Crystal & Space group & System & Functional & Remark & Calculated electronic band gap [eV] & expt. \\
\hline
zircon-type erbium orthovanadate & - & - & r²SCAN0 & 4f levels left out & 5.68 & - \\
weissbergite (TlSbS2) & P-1 & - & RPBE & - & 2.01 & band gap 1.42 eV (thermal gap, conductivity vs temperature) \\
beta-silver molybdate & - & - & DFT-PBEsol & - & 1.81 & optical gap 3.38 eV (the highest of five samples, the lowest being 3.30 eV, at an unstated temperature, by diffuse reflectance, on a powder) \\
cotunnite-type PbBr2 & Pnma & - & hybrid DFT (HSE06) & - & 4.00 & band gap 4.1 eV (8 K, two-photon excitation spectroscopy) \\
Ba$_{2}$SmInTe$_{5}$ & Cmc2$_{1}$, orthorhombic & at the r2SCAN+rVV10 geometry & CAM-B3LYP & 4f levels left out & 3.71 & - \\
Na2ZnGe2S6 & Cc & on the r2SCAN structure & r²SCAN0 & - & 4.42 & band gap 3.25 eV \\
tetragonal barium molybdate & - & - & hybrid DFT (HSE06) & - & 5.73 & optical gap 4.3 eV (scheelite, powder, solid-state synthesis at 900 C, crystallite size 154 nm, UV-Vis absorption) \\
α-beryllium hydride & - & - & optB88-vdW & - & 5.78 & - \\
tremolite Ca$_{2}$Mg$_{5}$Si$_{8}$O$_{22}$(OH)$_{2}$ & - & - & r²SCANh & - & 6.73 & - \\
BaLa$_{2}$In$_{2}$S$_{7}$ & Pbam, orthorhombic & based on the r2SCAN crystal structure & HISS & - & 2.63 & - \\
orthorhombic perovskite strontium hafnate & Pnma, orthorhombic & based on the r2SCAN crystal structure & QSGW with the vertex & - & 7.53 & SrHfO3 (Pnma): band gap 6.1 eV (film, spectroscopic ellipsometry) \\
CuSO4·5H2O & P-1 & - & HSE06+D3 & - & 4.50 & - \\